DFT results

Crystal  Space group  Case  Method  Remark  Result  experiment
ordered W0.5Mo0.5O2  Cmmm  -  MACE-MPA-0 (machine-learned potential)  doubtful: it relaxed to a cell whose proportions differ from the given one's by over 8%  VRH shear modulus G 69.42 GPa; Hill Young's modulus E_H 187.1 GPa; Poisson's ratio (Voigt–Reuss–Hill average) 0.348; longitudinal sound velocity v_l (polycrystalline) 6.269 km/s; aggregate shear-wave velocity V_S 3.028 km/s; Debye temperature from elastic constants 435.8 K  -
Fe2CuNi  P3m1  -  PBE  -  formation enthalpy 0.1 eV atom⁻¹  -
LaLuO3  P3m1  +2.4% biaxial strain in the (0001) plane  PBE  -  unit-cell edge length a 3.854 Å; c-axis lattice parameter 5.837 Å; density 8.001 g/cm³; mean NN distance 2.286 Å; shortest La–neighbor distance in the first coordination shell 2.381 Å; lattice strain Δd/d_0 of the (0001) planes -2.650 %  -
ScTaO4  Cmmm  -1.6% biaxial strain in the (001) plane  PBEsol  -  E_strain 7.294 meV/atom; average in-plane stress (tensile positive) -5.916 GPa  -
fluorite-type Al2Cu  -  -  PBEsol+D3(BJ)  -  mean atomic volume 15 Å^3/atom  Al2Cu (I4/mcm): volume = 14.96 Å³/atom (diffraction)
Sb6C5O5  Cm  -  PBEsol  -  unit-cell edge length a 14.04 Å; cell length b 3.461 Å; c-axis lattice parameter 10.15 Å; density 6.369 g/cm³; mean NN distance 1.996 Å; lattice parameter β (conventional cell) 113.1 degrees  -
TiVS2Se2  P2/m  -  PBE+D3(BJ)  -  ⟨d_NN⟩ (V site, 6-fold coordination) 2.442 Å  -
Li2SrSnS4  I-42m  at 2 GPa  PBEsol  doubtful  effective mass of electrons 0.75 m_0  -
CdHg3Zn2S6  P3m1  -  HSE06@PBE  -  calculated electronic band gap 1.1 eV  -
TaVO5  Pm  at 3 GPa  PBE  -  harmonic average of the effective mass of holes over crystal directions 1.914 m_0  -
KFe2Sb2  I4/mmm  -  MACE-MPA-0 (machine-learned potential)  -  mean atomic volume 23 Å^3/atom  -
HfZr3S8  P1  -0.8% uniaxial strain along [100]  PBE  -  unit-cell edge length a 6.124 Å; cell length b 6.403 Å; c-axis lattice parameter 6.416 Å; density 4.742 g/cm³; mean NN distance 2.544 Å; shortest Zr–neighbor distance in the first coordination shell 2.496 Å  -